DFT results

In the lab, PbO (Pbcm) shows a band gap of 2.8 eV (massicot). Calculations on beta-PbO in Pbcm with DFT (LDA) yield a calculated band gap of 1.96 eV.
With hybrid DFT (HSE06), we obtain for ordered Cs0.5Rb0.5BrCl2 in R-3m, #166 ((1,1) superlattice) a calculated band gap of 3.82 eV.
With MS0, we obtain for Zr2PtCo3Si4 in P-4m2, #115 a calculated band gap of 0.00 eV.
Calculations on Ti6AgAu in Pm-3, #200 ((1,1) superlattice) with HSE12 yield a calculated band gap of 0.00 eV.
With HISS, we obtain for ordered CaPd2Sn0.5Ge0.5Si in P4mm, #99 ((1,1) superlattice) a calculated band gap of 0.00 eV.
In experiments on AgAlO2 (Pna21), the band gap is 2.83 eV. With hybrid DFT (HSE06), we obtain for silver aluminate (AgAlO2) in P6_3/mmc, #194 a calculated band gap of 2.91 eV.
With DFT (r2SCAN), we obtain for ordered Co2FeAl0.5Ga0.5 in P4/mmm, #123 ((1,1) superlattice) a calculated band gap of 0.00 eV.
With r2SCAN+SOC, we obtain for MgHfZrIn in Pmma, #51 ((1,1) superlattice) a calculated band gap of 0.00 eV.
With DFT-PBEsol, we obtain for ZnGa2Se2S2 in P-42m (2 + 2 superlattice) a calculated band gap of 1.41 eV.
In experiments on AlSb (zincblende, F-43m), the band gap is 1.58 eV (300 K). Calculations on aluminum antimonide (AlSb) in P4_2/mnm, #136 with DFT (LDA) yield a calculated band gap of 0.71 eV.
Calculations on SrPdAu4 in P-6m2, #187 with hybrid DFT (HSE06) yield a calculated band gap of 0.00 eV.
Calculations on germanium carbide (GeC) in Cmmm, #65 with LC-ωPBE yield a calculated band gap of 5.23 eV.
Calculations on ordered ZrIn0.5Al0.5 in Cmmm, #65 with DFT (r2SCAN) yield a calculated band gap of 0.00 eV.
With DFT (LDA), we obtain for Mo2NiPt in Pmm2, #25 ((1,1) superlattice) a calculated band gap of 0.00 eV.
With hybrid DFT (HSE06), we obtain for BaAu2AlGa in Pmm2 (1 + 1 superlattice) a calculated band gap of 0.00 eV.
Calculations on YPtNiIn in P6_3mc, #186 with TPSS yield a calculated band gap of 0.00 eV.